Calculated properties

GGA-PBEsol predicts that ZrSnNa$_{2}$SeS$_{3}$ in No. 6 has an arithmetic mean of the Voigt and Reuss shear moduli of 28.27 GPa, an aggregate Young's modulus Y (VRH) of 69.42 GPa, a highest phonon frequency at q = 0 for the cell used in the calculation of 279.0 1/cm, a ΔH$_{mix}$ relative to Na$_{2}$SnZrSe$_{4}$ (P2/m) and Na$_{2}$SnZrS$_{4}$ (P2/m) of 5.575 meV/atom, a ν (Hill average) of 0.228 and a polycrystalline P-wave velocity of 4.456 km s⁻¹.
mBEEF gives Ir$_{2}$Zr$_{2}$La in No. 139 (at 2 gigapascals) an average volume per atom of 22.0 Å^3/atom.
r²SCAN gives Mg3Zn2Se2Te3 in R3m an average volume per atom of 28.9 Å^3/atom.
N12 gives LaPtGa3 in I4mm an average volume per atom of 19.5 Å^3/atom.
HSE gives CdCN2 in R-3m (remark: doubtful: it includes the strain energy of another functional's geometry) a formation enthalpy of 0.08 eV per atom.
PET-OMat-S (machine-learned potential) predicts that TaSi2C3 in Imm2 (remark: without LO-TO splitting) has an ω$_{max}$(Γ) of 749 1/cm.
rVV10 predicts that InCaSCl in No. 160 has a formation enthalpy of -1.71 eV per atom.
AM05 predicts that TiFe5 in Cmmm (remark: doubtful) has a total magnetic moment per atom of 1.62 μB per atom.
PET-OMat-S (machine-learned potential) predicts that V6CrMo3 in Amm2 has an arithmetic mean of the Voigt and Reuss shear moduli of 34.97 GPa, an aggregate Young's modulus Y (VRH) of 99.22 GPa, a highest phonon frequency at q = 0 for the cell used in the calculation of 288.6 1/cm, a ΔH$_{mix}$ relative to V$_{3}$Cr$_{2}$ (I4/mmm) and V$_{3}$Mo$_{2}$ (I4/mmm) of 14.23 meV/atom, a ν (Hill average) of 0.419 and a polycrystalline P-wave velocity of 5.693 km s⁻¹.
GGA-PBEsol gives Ti$_{3}$Te in No. 221 an average volume per atom of 17.0 Å^3/atom.
EAM (force field) gives MoW$_{2}$Ta$_{2}$ in No. 107 ([100] axis strained uniaxially by +2%) (remark: without LO-TO splitting) an ω$_{max}$(Γ) of 201 1/cm.
PET-OMAD-S+D3(BJ) (machine-learned potential) predicts that Bi3SbSe6 in R3m has an average volume per atom of 26.1 Å^3/atom.
HSE03 predicts that InCuPdHf in No. 216 (+3% (110) biaxial strain) (remark: without LO-TO splitting) has an ω$_{max}$(Γ) of 163 1/cm.
CHGNet 0.3.0 (machine-learned potential) predicts that Co$_{4}$Ca$_{2}$B$_{4}$ON in No. 65 ([100] axis strained uniaxially by +1.2%) has a strain energy of 0.596 meV/atom and a σ (uniaxial, tension positive) of 1.497 GPa.
BEEF-vdW gives ScAs3Se2Te4 in R3m a harmonic mean of the directional hole effective masses of 0.310 mₑ.
GGA-PBEsol gives SrCu2F6 in P-31m a formation enthalpy of -2.26 eV per atom.
GGA-PBEsol gives TlAlK$_{2}$I$_{6}$ in No. 146 a C$_{33}$ of 11.59 GPa, a C$_{44}$ of 7.00 GPa, a ν (Hill average) of 0.354, a polycrystalline P-wave velocity of 2.109 km s⁻¹, a speed of sound (shear waves, polycrystal) of 1.004 km s⁻¹ and an elastic Debye temperature θ$_{D}$ of 97.49 K.
GGA-PBEsol predicts that defect stannite ZnGa2Se4 in I-42m (remark: doubtful) has a static ε$_{r}$ of 11.3.
HSE gives Ge$_{7}$S$_{5}$SeTe in No. 160 (remark: doubtful: it includes the strain energy of another functional's geometry) a formation enthalpy of -0.11 eV per atom.
B3PW91 gives cadmium silicon diphosphide in No. 122 a calculated energy band gap of 2.45 eV. As measured, CdSiP2 (I-42d) has a band gap of 2.2 eV.
MN15-L predicts that MgZn5Se4Te2 in P31m has a calculated energy band gap of 2.04 eV.
GGA-PBEsol gives ordered Ge$_{0.3}$Si$_{0.7}$ in No. 160 a calculated lowest direct bandgap of 1.089 eV.
PBEsol+D3(BJ) predicts that ordered CaCu$_{2}$Te$_{1.5}$Se$_{0.5}$ in No. 8 has an electron effective mass of 0.13 mₑ.
r²SCAN+D3(BJ) gives InSnO3 in P-31m a formation enthalpy of -1.61 eV per atom.